First-principles data

At the DFT (PBEsol) level, orthorhombic ordered HgS0.25Se0.25Te0.5 [Amm2] shows a V/N of 30.7 A^3/atom. According to PET-OMat-S (machine-learned potential), monoclinic WTi3Si3Ge [Pm] has a min. optical phonon freq. at Γ (imag. as negative) of 109.5 cm^-1. Experiment gives SrO2 (I4/mmm) a highest zone-centre phonon of 865 cm⁻¹ (powder, Raman). According to DFT (r2SCAN), cubic strontium oxide (SrO2) [Pa-3] (remark: without LO-TO splitting) has a highest phonon wavenumber at q = 0 (without LO–TO splitting) of 881 cm^-1. At the rVV10 level, monoclinic CdGeI4 [P2/m] shows a V/N of 36.7 A^3/atom. According to TM, tetragonal aluminum tin selenide (AlSnSe2) [I4/mcm] has a V/N of 25.4 A^3/atom. At the DFT (PBEsol) level, Hf2SbAsBi2 [P4mm] shows a V/N of 24.3 A^3/atom. According to DFT (r2SCAN), cubic Mg3NSb [Pm-3m] (at a pressure of 6 GPa) (remark: without LO-TO splitting) has a highest phonon wavenumber at q = 0 (without LO–TO splitting) of 522 cm^-1. According to MACE-MPA-0 (machine-learned potential), tetragonal Ga2SSe2 [I41md] has a VRH shear modulus G of 11.17 GPa, a Hill-averaged Young's modulus of 29.33 GPa, a single-crystal elastic constant C11 of 60.66 GPa, a single-crystal elastic constant C12 of 15.12 GPa, a single-crystal elastic constant C13 of 9.93 GPa and a single-crystal elastic constant C33 of 46.31 GPa.